Calculated properties

r²SCAN predicts that tetragonal TiS2 (titanium sulfide) (P4_2/mnm, tetragonal) has an atomic volume of 19.6 A^3/atom. When TiS2 (C2/m) is measured, the volume is 39.12 Å³/atom (diffraction).

r²SCAN gives a neutral N vacancy (site 3 of 3) in monoclinic Ga4N3As (Pm, monoclinic) (32-atom host supercell) an average outward relaxation of the first-neighbor shell around the defect of 0.002 Å and a max. displacement of host atoms of 0.580 Å.

PBEsol+DMFT predicts that a Nb dopant on a Zr site in tetragonal YZr2Ga9 intermetallic (P4/mmm, tetragonal) (1 out of 4) has a max. long-lived d moment (PM state) of 0.108 Bohr magnetons and an instantaneous d-shell moment (maximum over sites) of 1.739 Bohr magnetons.

WC predicts that Ga3AlP4 (P3m1) has a theoretical widest band gap in the vicinity of the Fermi level of 1.368 eV and a theoretical electronic gap between occupied and empty levels of 1.368 eV.

PET-OMat-S (machine-learned potential) gives monoclinic Hf4Zn2In5 intermetallic (P2/m, monoclinic) a Debye temperature derived from elastic moduli of 261.3 K.

r²SCAN gives a Ge dopant on a Ta site in trirutile Ta2ZnO6 (1 out of 8) a unit-cell parameter a of 4.713 Å, a c-axis length of 9.149 Å, a ⟨dNN⟩ (dopant site, 6-fold coordination) of 1.913 Å and a relative change in mean atomic volume of -1.510 %.

PET-MAD-S 1.6 (machine-learned potential) gives the (11-20) surface plane of rhombohedral Cu6Zn intermetallic (R-3, rhombohedral) (t_film = 10.1 Å) a specific surface energy of 1.79 J/m2.

GGA-PBEsol gives the (100) surface plane of tetragonal YAu2Al2 intermetallic (I4/mmm, tetragonal) (t_film = 8.2 Å) a theoretical band gap of 0.00 eV.

HISS gives a neutral Al vacancy in monoclinic Ca6ZnAl intermetallic (C2/m, monoclinic) (32-atom host supercell) an average DOS within approximately ±0.4 eV of the Fermi level of 0.682 states/eV per atom.

PET-OMat-S (machine-learned potential) gives monoclinic Pt4Al5In intermetallic (Cm, monoclinic) a formation energy per atom of -0.88 eV/atom.

SCAN+rVV10 gives VMoB2 (Pmc21) an average DOS within approximately ±0.4 eV of the Fermi level of 0.436 states/eV per atom and an enthalpy of mixing ΔH_mix from the Pnma end members VB and MoB of -25.20 meV per atom.

r²SCAN predicts that a C dopant on a Ge site (site 2 of 8) in triclinic Ge2Si (P1, triclinic) (1 out of 16) has a ΔE_sub of 1.93 eV.

GGA-PBEsol gives a neutral Si vacancy (site 2 of 2) in orthorhombic GeSiO4 (Pmmm, orthorhombic) (48-atom host supercell) (remark: doubtful: the moment doesn't fit the electron count, so bands are partly filled on this k-mesh) a theoretical widest band gap in the vicinity of the Fermi level of 2.820 eV and a theoretical electronic gap between occupied and empty levels of 0.000 eV.

HSE06 predicts that the (100) surface plane of tetragonal PtTl2Cl5Br (I4mm, tetragonal) (t_film = 13.8 Å) has an electron affinity χ of 4.91 eV.

HSE06 gives tetragonal LaAg2Zn2 intermetallic (I4/mmm, tetragonal) (remark: doubtful: it includes the strain energy of another functional's geometry) a formation energy per atom of -0.24 eV/atom.

SOGGA predicts that a vanadium dopant on a W site in tetragonal MgWRh6 intermetallic (P4/mmm, tetragonal) (1 out of 4) has an average DOS within approximately ±0.4 eV of the Fermi level of 0.895 states/eV per atom.